DFT-LDA predicts that Fe1 Mn1 Si2 Y1 (F222) (at a pressure of 6 GPa) has a density of states within about 0.4 eV of the Fermi level of 0.853 states/eV per atom, a spin polarisation near the Fermi level of -28.48 % and a largest spin moment on one atom of 1.588 μB. DFT (PBEsol) gives Fe2 N1 S3 (C2/m) (ordered, space group C2/m, 0% unlike pairs) a density of states within about 0.4 eV of the Fermi level of 0.506 states/eV per atom, a spin polarisation near the Fermi level of -37.58 %, a largest spin moment on one atom of 1.231 μB and an energy relative to the Pm order of 42.35 meV/atom. DFT (PBEsol) predicts that BaMn2PSb (I4mm) (spins alternating (001) planes) has a density of states within about 0.4 eV of the Fermi level of 0.726 states/eV per atom, a largest spin moment on one atom of 1.778 μB and an energy relative to the ferromagnetic start of 1.90 meV per Mn atom. hybrid DFT (HSE06) predicts that Au9 Mn1 Nb2 (P4/mmm) has a density of states within about 0.4 eV of the Fermi level of 0.419 states/eV per atom, a spin polarisation near the Fermi level of -14.12 % and a largest spin moment on one atom of 4.692 μB. optB86b-vdW predicts that Au3 Cr1 (P6_3/mmc) (FM configuration) has a density of states within about 0.4 eV of the Fermi level of 0.627 states/eV per atom, a spin polarisation near the Fermi level of 32.89 % and a largest spin moment on one atom of 3.731 μB. DFT (r2SCAN) gives Al8 Cu1 Ga4 Pt1 Y2 (I4/mmm) (remark: doubtful) a density of states within about 0.4 eV of the Fermi level of 0.186 states/eV per atom. rVV10 gives FeNi3 (P4/mmm) (on the lattice of FePt3) a density of states within about 0.4 eV of the Fermi level of 1.770 states/eV per atom, a spin polarisation near the Fermi level of -14.43 %, a largest spin moment on one atom of 3.332 μB, a magnetocrystalline anisotropy (positive for an easy axis) of 0.024 meV/atom, a magnetocrystalline anisotropy per volume (positive for an easy axis) of 0.248 MJ/m³ and an orbital moment of the most magnetic element of 0.090 μB. In the lab, unstrained FeNi3 (Pm-3m) shows an ordered moment of 2.97 μB (for Fe, neutron diffraction) and a magnetic anisotropy constant of -0.0025 MJ/m³ (K1, slowly cooled, atomically ordered). DFT (r2SCAN) predicts that C1 N3 Nb4 Ru4 (I4mm) has a density of states within about 0.4 eV of the Fermi level of 0.606 states/eV per atom. rev-vdW-DF2 predicts that Hf1 Pt1 Te8 Zr2 (P2/m) has a density of states within about 0.4 eV of the Fermi level of 0.361 states/eV per atom. r2SCAN+D3(BJ)-ATM gives Ba1 O6 Sr1 Ta1 Zr1 (I-4m2) a density of states within about 0.4 eV of the Fermi level of 0.195 states/eV per atom. DFT (r2SCAN) gives Nb3GaC2 (P63/mmc) (on the lattice of W3GaC2) a density of states within about 0.4 eV of the Fermi level of 0.263 states/eV per atom. DFT (PBEsol) predicts that Al1 Fe1 Se4 Sr1 (P4/nbm) (at a pressure of 3 GPa) has a density of states within about 0.4 eV of the Fermi level of 0.454 states/eV per atom, a spin polarisation near the Fermi level of -14.46 %, a largest spin moment on one atom of 3.350 μB, a magnetocrystalline anisotropy (positive for an easy axis) of -0.169 meV/atom, a magnetocrystalline anisotropy per volume (positive for an easy axis) of -1.148 MJ/m³ and an orbital moment of the most magnetic element of 0.068 μB. DFT (r2SCAN) gives Sn3CGe2 (P-4m2) (+0.75% uniaxial strain along [001]) a density of states within about 0.4 eV of the Fermi level of 0.125 states/eV per atom, an energy relative to the unstrained cell of 0.313 meV/atom and a uniaxial stress, positive in tension of 0.588 GPa. HSE12s predicts that Ru1 Si1 Ti1 (Pnma) (uniaxially strained by -1% along [010]) (remark: doubtful: the average over energy may be far from the value at the Fermi level itself, and can even change the other way) has a density of states within about 0.4 eV of the Fermi level of 0.181 states/eV per atom. BEEF-vdW predicts that Sn3Hf3C4Ge2 (Pmm2) has a density of states within about 0.4 eV of the Fermi level of 0.294 states/eV per atom. SG4 gives B6 Ta5 Zr1 (C2/m) ((001)-plane biaxial strain: +2%, cell clamped out of plane) a density of states within about 0.4 eV of the Fermi level of 0.216 states/eV per atom, an energy relative to the unstrained cell of 17.52 meV/atom and a mean in-plane stress, positive in tension of 11.16 GPa. SCAN predicts that Ti6NbWFe4 (I4/mmm) has a density of states within about 0.4 eV of the Fermi level of 0.596 states/eV per atom. hybrid DFT (HSE06) gives Al1 La1 Mg1 Y1 (P-43m) a density of states within about 0.4 eV of the Fermi level of 0.567 states/eV per atom. mBEEF gives C18H12N2Se2 (P-1) (at 6 GPa) a density of states within about 0.4 eV of the Fermi level of 0.053 states/eV per atom. r2SCAN+D3(BJ) predicts that Mo2V2STe7 (P3m1) (+1% uniaxial strain along [0001]) has a density of states within about 0.4 eV of the Fermi level of 0.321 states/eV per atom, a spin polarisation near the Fermi level of 19.49 % and a largest spin moment on one atom of 1.194 μB. MS-B86bl gives C3 Ge1 Si3 (R3m) a density of states within about 0.4 eV of the Fermi level of 0.169 states/eV per atom. HSEsol gives Ag1 Au7 Cu1 Sn2 (Cm) (uniaxially strained by -1.5% along [100]) a density of states within about 0.4 eV of the Fermi level of 0.268 states/eV per atom. DFT (r2SCAN) predicts that Ag1 La4 O7 (C2/m) has a density of states within about 0.4 eV of the Fermi level of 0.057 states/eV per atom. DFT (r2SCAN) gives Co9 Hf1 Zr2 (R-3m) (+2% (0001) biaxial strain) a density of states within about 0.4 eV of the Fermi level of 1.464 states/eV per atom, an energy relative to the unstrained cell of 13.35 meV/atom and a mean in-plane stress, positive in tension of 7.914 GPa.